First-principles data

Pd5Ni (P4/mmm)
functional: HSE06
remark: doubtful
average volume per atom: 14.5 Å³ per atom

LaNbS4 (I41/a)
functional: PBEsol
lowest optical phonon frequency at Γ (imaginary shown as negative): 40.83 1/cm

Y2Ir2Cu (Immm)
functional: r2SCAN
a: 4.191 angstrom
b: 5.675 angstrom
c-axis lattice parameter: 8.199 angstrom
mass density: 10.66 g/cm3
average nearest-neighbor distance: 2.704 angstrom
shortest center-to-vertex distance in the Y coordination polyhedron: 2.860 angstrom

ordered Mg0.5Hg0.5O (R-3m), at 4 GPa
functional: MACE-MPA-0 (machine-learned potential)
average volume per atom: 13.4 Å³ per atom

Ga2TeS4 (C2/m)
functional: r2SCAN+D3(BJ)
remark: without LO-TO splitting
highest phonon wavenumber at q = 0 (without LO–TO splitting): 408 1/cm

Cs2KAt3 (P-3m1)
functional: PBEsol
lowest optical phonon frequency at Γ (imaginary shown as negative): 28.87 1/cm
average high-frequency dielectric constant: 3.215
long-wavelength index of refraction (isotropic average): 1.793
Δn (ne − no): 0.010

MgGa2 (C2/c)
functional: PET-MAD-S 1.6 (machine-learned potential)
average volume per atom: 18.5 Å³ per atom
experiment: MgGa2 (P63/mmc): volume = 19.01 Å³/atom (diffraction)

Al3TiRh4 (P4/mmm), on the lattice of Mg3TiRh4
functional: WC
computed electronic band gap: 0.00 eV

MgGaBi (F-43m)
functional: HSE06
computed smallest valence-to-conduction band gap at the same k-point: 0.487 eV
hole effective mass mh* harmonically averaged over directions: 0.079 m0

Ir3Pt (P4/mmm)
functional: HSE06
computed electronic band gap: 0.00 eV

InSiTe3 (P-31m), +1.6% biaxial strain in the (0001) plane
functional: MACE-MPA-0+D3(BJ) (machine-learned potential)
remark: without LO-TO splitting
highest phonon wavenumber at q = 0 (without LO–TO splitting): 488 1/cm

Na2LiInBr2Cl4 (P1), -1.6% [100] uniaxial strain
functional: r2SCAN
εs: 6.4

HfTi2Fe3Al6 (Imm2)
functional: r2SCAN
max. Γ phonon freq. (computed cell): 428.2 1/cm

NaSnH (P21/m)
functional: PBEsol+SOC
lowest optical phonon frequency at Γ (imaginary shown as negative): 82.90 1/cm

Pb4SSeTe2 (Pmm2)
functional: PBEsol
remark: without LO-TO splitting
highest phonon wavenumber at q = 0 (without LO–TO splitting): 165 1/cm

PdPt5Cu2 (I4/mmm)
functional: PBEsol
average volume per atom: 14.1 Å³ per atom

Hf2SnPtSe8 (P2/m)
functional: r2SCAN
remark: doubtful: it includes the strain energy of another functional's geometry
heat of formation: -0.92 eV per atom

NaICl2 (P63/mmc)
functional: PBEsol
average volume per atom: 31.9 Å³ per atom

Sr2PtPd3 (R-3m), +1.6% (10-10) biaxial strain
functional: r2SCAN+SOC
average volume per atom: 20.4 Å³ per atom

Nb2Ti2GeSi (P4mm)
functional: MACE-MPA-0 (machine-learned potential)
remark: without LO-TO splitting
highest phonon wavenumber at q = 0 (without LO–TO splitting): 376 1/cm

NiCu3Al4 (P4/mmm)
functional: HSE06
computed electronic band gap: 0.00 eV

K2MgSiS4 (I-42m)
functional: TM
effective mass of electrons: 0.58 m0

CsRbHfBr4I2 (Cm)
functional: PBEsol
remark: doubtful
effective mass of electrons: 1.21 m0

Tl2HgSiSe4 (I-42m), +3% equibiaxial strain in (100), other strain components zero
functional: r2SCAN
E_strain: 10.76 meV per atom
mean in-plane stress σ∥ (positive = tensile): 1.930 GPa